DFT results

Hf2ZrC3 (P-3m1) / DFT (PBE) / near-Fermi-level density of states (DOS, window half-width ≈ 0.4 eV) 0.142 states/eV per atom
ZrCuSiAs (P4/nmm) / DFT (r2SCAN) / lattice constant a 3.651 Å / length of lattice vector c 9.715 Å; vs measured: a = 3.661, c = 9.604 Å (powder X-ray diffraction)
ZrCuSn2 (P4/nmm) / PET-OMat-S (machine-learned potential) / E_form -0.3 eV atom⁻¹
Ba4SnPbO8 (Cmmm) / DFT (r2SCAN) / cell volume per atom 17 A^3/atom
thortveitite-type cadmium pyrovanadate / r²SCAN+rVV10 / cell volume per atom 14 A^3/atom; vs measured: Cd2V2O7 (P-1): volume 12.79 Å³/atom (296 K, diffraction)
ordered Sc0.75Al0.25N (P21/m), (010) facet, 7.7 Å thick film / SCAN / ionization energy 3.5 eV
Ge3Si2C (Cm), neutral Si vacancy (V_Si) (next to 1 C), 36 atoms/cell / PBEsol+D3(BJ) / near-Fermi-level density of states (DOS, window half-width ≈ 0.4 eV) 0.199 states/eV per atom
wurtzite mercury sulfide / DFT (PBEsol) / lattice constant a 4.163 Å / length of lattice vector c 6.786 Å / mass per unit volume 7.585 g cm⁻³ / ⟨dNN⟩ 2.545 Å / average distance from Hg to its 4 nearest neighbors 2.548 Å; vs measured: HgS (phase not stated): density 8.09 g/cm³
HfTiSi2 (Pmn21) / DFT (PBEsol) / cell volume per atom 16 A^3/atom
magnesium chloride (MgCl2) (Pmma), two-dimensional structure, layer count 1 / TPSS / conduction band minimum below the vacuum level 2.7 eV
Li4AgCuSb2 (R3m), (11-20) facet, 9.2 Å thick film / vdW-DF-C09 / ionization energy 3.5 eV
CSi3 (P-4m2) / GFN1-xTB (tight binding) / cell volume per atom 16 A^3/atom
silver copper sulfide (AgCuS) (Cmcm), (010) facet, 13.4 Å thick film / SevenNet-l3i5 (machine-learned potential) / E_surf 0.3 J m-2
WMoS3Te (P3m1), Sb substitutional on Te (Sb_Te), site fraction 1/4 / vdW-DF (remark: doubtful: the moment doesn't fit the electron count, so bands are partly filled on this k-mesh) / net spin magnetic moment per cell 0.616 μB / largest on-site spin moment 0.097 μB
In3Ga2P3As2 (Cm) / DFT (PBE) / B0 60 GPa
galena (lead sulfide), P substitutional on S (P_S), site fraction 1/16 / PET-OMAD-S (machine-learned potential) / ΔE_sub 1.5 eV
Y3InN4 (Cmmm), neutral O interstitial, 32-atom cell, from the pure elements / DFT (LDA) (remark: doubtful: it includes the strain energy of another functional's geometry) / defect formation enthalpy ΔHf -1.0 eV
FeNiB2 (Pmn21), (010) facet, 15.3 Å thick film / revPBE (remark: doubtful: it includes the strain energy of another functional's geometry) / E_surf 2.4 J m-2
Lu2Pd2In (P4/mbm), (100) facet, 7.5 Å thick film / optB86b-vdW / electron work function 3.6 eV
Ni (Fm-3m) / DFT (PBEsol) / net magnetic moment μ 0.6 μB per atom; vs measured: saturation moment per atom 0.61 μB (fcc, 298 K)
ordered PdTe0.5S1.5 (P21), (001) facet, 18.6 Å thick film / DFT (PBE) (remark: doubtful: the cells may differ in a second way, such as a distortion that only some of them made, so their differences needn't come from the stated change) / ⟨dNN⟩ 2.334 Å / separation of the film's two opposite outermost atomic planes 18.34 Å / shortest nearest-neighbor distance 2.076 Å
3C-silicon carbide (F-43m), B substitutional on Si (B_Si), site fraction 1/16 / DFT (LDA) / calculated largest gap near EF 1.383 eV / calculated HOMO-LUMO energy gap ΔEHL 0.000 eV; vs measured: undoped SiC (3C, F-43m): band gap 2.2 eV (298 K)
ordered Mg0.5Zn0.5O (R3m), Li substitutional on Zn (Li_Zn) (site 1 of 2), site fraction 1/8 / DFT (PBE) / calculated largest gap near EF 2.079 eV / calculated HOMO-LUMO energy gap ΔEHL 0.000 eV; vs measured: Mg0.5Zn0.5O (alloy, P63mc): band gap 4.5 eV (film)
NbWReS6, neutral S vacancy (next to 2 Nb and 1 W) in a sheet, 27-atom cell / DFT (PBE) / out-of-plane distance between the outermost atoms 3.287 Å / mean outward displacement of first-shell atoms from the defect site -0.020 Å / largest host-atom relaxation distance 0.081 Å
CdSnI3Br (Cm), two-dimensional structure, layer count 1 / rev-vdW-DF2 / ⟨dNN⟩ 2.964 Å / out-of-plane distance between the outermost atoms 3.741 Å / lattice constant a 4.299 Å / b 7.538 Å
β-silicon nitride (P63/m), (0001) facet, 5.8 Å thick film / PBE+D3 / ionization energy 6.1 eV
maslovite (PtBiTe) / DFT (PBE) / near-Fermi-level density of states (DOS, window half-width ≈ 0.4 eV) 0.460 states/eV per atom
Cs4NaAgTa2S8 (F222) / DFT (PBE) (remark: doubtful: it includes the strain energy of another functional's geometry) / enthalpy of mixing ΔH_mix from the Fddd end members Cs2AgTaS4 and Cs2NaTaS4 13.56 meV per atom
GeSi3 (R3m), neutral Ge vacancy, under +1.5% of biaxial strain in the (0001) plane ({111} on the underlying cubic axes), 28-atom cell / DFT (r2SCAN) (remark: doubtful) / net spin magnetic moment per cell 2 μB
YSc5N6 (C2/m) / DFT (PBE) / E_form -1.9 eV atom⁻¹
Mg2SnGeO6 (R3), neutral Mg vacancy (V_Mg) (site 1 of 2), 40 atoms/cell / DFT (PBE) / mean outward displacement of first-shell atoms from the defect site 0.121 Å / largest host-atom relaxation distance 0.218 Å
In4Ga3As7 (P1), neutral Ga on the As site (Ga_As) (next to 1 Ga and 3 In), 28 atoms/cell / hybrid DFT (HSE06) / net spin magnetic moment per cell 0.000 μB / largest on-site spin moment 0.000 μB